Formula	Symmetry	System	expt.	Method	Remark	Result
KNdTe2	R-3m	-	-	PBE	4f moments left out	magnetic moment 0.00 μB/atom
TaReCo2B2	Pmn2_1	spin-unpolarized	-	r2SCAN	-	bulk modulus B 340 GPa
BeSnF4	P2_1/m	-	-	r2SCAN+rVV10	-	exfoliation energy 23.4 meV/Å^2
WTeSe	Pm	-	-	HSE06	-	calculated band gap 1.51 eV
CrNiRh	C2/c	-	-	r2SCAN	-	magnetic moment 0.00 μB/atom
K3Sn2HO3	P-3m1	start: HSE06	-	GW (G0W0@HSE06)	-	calculated band gap 3.68 eV
BaReO3	Pm-3m	-	-	HSE06	-	calculated band gap 2.53 eV
BaMn2Ge2	I4/mmm	-	ordered moment = 3.6 μB (for Mn, roughly, at 2 K, by neutron diffraction)	r2SCAN+rVV10	-	maximum local magnetic moment 3.89 μ_B; magnetization 0.00 T; absolute spin polarisation at the Fermi level 0.0 %; energy gain of the FM state over the most stable alternative spin configuration -112 meV per magnetic atom